Calculated properties

| crystal | symmetry | case | experiment | functional | volume [Å³/atom] |
|---|---|---|---|---|---|
| C2F3N | P21/c | external pressure of 1.5 GPa | - | PET-OMat-S+D3(BJ) (machine-learned potential) | 13.0 |
| CrPt | Pmma | -3% (001) biaxial strain | - | r2SCAN | 13.9 |
| γ-MoNi3 | - | -2.4% (010) biaxial strain | unstrained MoNi3 (Pmmn): volume = 11.90 Å³/atom (diffraction) | r2SCAN | 11.2 |
| CsCl-type InTe | - | - | InTe (Fm-3m): volume = 29.22 Å³/atom (diffraction) | r2SCAN | 28.8 |